First-principles data

DFT (PBE) gives rhombohedral Sn2GeSi (space group No. 160) a volume per atom of 29.4 Å³ per atom.
DFT-LDA gives monoclinic manganese(II) pyrophosphate (space group No. 14) (remark: not the ground state) a volume per atom of 10.9 Å³ per atom. Measurements on Mn2P2O7 (C2/m) find a volume of 11.45 Å³/atom (diffraction).
DFT (PBE) gives SrPbSn2O6 (space group I-42m) (-1% uniaxial strain along [001]) a volume per atom of 13.8 Å³ per atom.
rigid-ion Morse (force field) gives tetragonal magnesium metagermanate (space group No. 140) (7.5 GPa) a volume per atom of 9.5 Å³ per atom. When MgGeO3 (C2/c) at ambient pressure is measured, the volume is 10.88 Å³/atom (293 K, diffraction).
PET-OMAD-S (machine-learned potential) predicts that CaPbTi2O6 (space group P4mm) has a volume per atom of 12.1 Å³ per atom.
MACE-MPA-0+D3(BJ) (machine-learned potential) gives rhombohedral cadmium(II) chloride (space group No. 166) a volume per atom of 24.7 Å³ per atom. In experiments on it, the volume is 24.94 Å³/atom (diffraction).
DFT (PBEsol) predicts that VCr3B3C (space group Amm2) (+1.6% biaxial strain in the (001) plane) has a volume per atom of 8.4 Å³ per atom.
rev-vdW-DF2 predicts that Sc3InN4 (space group C2/m) has a volume per atom of 11.8 Å³ per atom.
rigid-ion Morse (force field) gives rhombohedral magnesium zinc tin oxide MgZnSn2O6 (space group No. 146) (biaxial ε∥ = -1.5%, (0001) plane) a volume per atom of 11.1 Å³ per atom.
revPBE predicts that CsCl-type NiMn (-3% uniaxial deformation along [111]) has a volume per atom of 12.6 Å³ per atom. In the lab, unstrained NiMn (Pm-3m) shows a volume of 13.23 Å³/atom (diffraction).
DFT (PBEsol) gives monoclinic HfGeSi4O12 (space group No. 5) (3 GPa) a volume per atom of 12.8 Å³ per atom.
PET-MAD-S 1.6 (machine-learned potential) gives hexagonal hafnium vanadium carbide HfV4C3 (space group No. 194) (-1% uniaxial deformation along [0001]) a volume per atom of 11.1 Å³ per atom.
SevenNet-0 (machine-learned potential) predicts that rutile NbO2 (space group P42/mnm) has a volume per atom of 12.2 Å³ per atom. In experiments on NbO2 (I41/a), the volume is 11.69 Å³/atom (diffraction).
optB88-vdW predicts that tetragonal TaTiIr2 intermetallic (space group No. 123) has a volume per atom of 15.6 Å³ per atom.
DFT (PBE) gives Pt2CuAl (space group P4/mmm) (+1.5% uniaxial strain along [110]) a volume per atom of 14.2 Å³ per atom.
PET-OMat-S (machine-learned potential) gives Zn5STe4 (space group R3m) (-1.2% biaxial strain in the (0001) plane) a volume per atom of 27.2 Å³ per atom.
PET-OMat-S (machine-learned potential) predicts that trigonal indium aluminum nitride InAlN2 (space group No. 156) (biaxial ε∥ = +1%, (0001) plane) has a volume per atom of 13.4 Å³ per atom.
DFT (r2SCAN) predicts that monoclinic RuRh intermetallic (space group No. 5) (16 GPa) has a volume per atom of 13.0 Å³ per atom.
PW91 predicts that trigonal Zn6SSe3Te2 (space group No. 156) (3 GPa) has a volume per atom of 23.7 Å³ per atom.
MACE-MPA-0 (machine-learned potential) gives monoclinic hafnium tantalum niobium carbide Hf2TaNbC4 (space group No. 12) a volume per atom of 11.8 Å³ per atom.
MACE-MPA-0 (machine-learned potential) predicts that trigonal Al2Ni intermetallic (space group No. 164) has a volume per atom of 13.8 Å³ per atom.
TPSS predicts that CaF2-type cobalt disilicide has a volume per atom of 12.5 Å³ per atom. As measured, CoSi2 (Fm-3m) has a volume of 12.87 Å³/atom (diffraction).
DFT (PBEsol) gives RbLaTi2S6 (space group P4/mmm) a volume per atom of 21.1 Å³ per atom.
DFT (r2SCAN) predicts that cubic scandium aluminum nitride Sc3AlN4 (space group No. 215) has a volume per atom of 13.5 Å³ per atom.
PET-OMat-S (machine-learned potential) predicts that tetragonal SiSn (space group No. 119) (3 GPa) has a volume per atom of 21.1 Å³ per atom.
GFN1-xTB (tight binding) gives cubic In4As3P (space group No. 215) (+0.75% uniaxial deformation along [001]) a volume per atom of 27.7 Å³ per atom.
GFN1-xTB (tight binding) gives CuPt-ordered InGaP2 (1.5 GPa) a volume per atom of 23.6 Å³ per atom.
DFT (PBEsol) gives tetragonal lead copper telluride PbCuTe2 (space group No. 123) a volume per atom of 26.8 Å³ per atom.
SevenNet-l3i5 (machine-learned potential) gives monoclinic zirconium vanadium selenide ZrVSe4 (space group No. 7) (biaxial ε∥ = -0.8%, (001) plane) (remark: doubtful: it relaxed to a cell whose proportions differ from the given one's by over 8%) a volume per atom of 21.2 Å³ per atom.
DFT (r2SCAN) predicts that hexagonal thorium cobalt hydride ThCo2H2 (space group No. 191) has a volume per atom of 11.1 Å³ per atom.
DFT (r2SCAN) gives HfRhGe (space group P-62m) (-1% uniaxial strain along [0001]) a volume per atom of 16.2 Å³ per atom.
DFT (PBE) gives trigonal gold chromium telluride AuCrTe2 (space group No. 164) (biaxial ε∥ = +2%, (11-20) plane) a volume per atom of 24.2 Å³ per atom.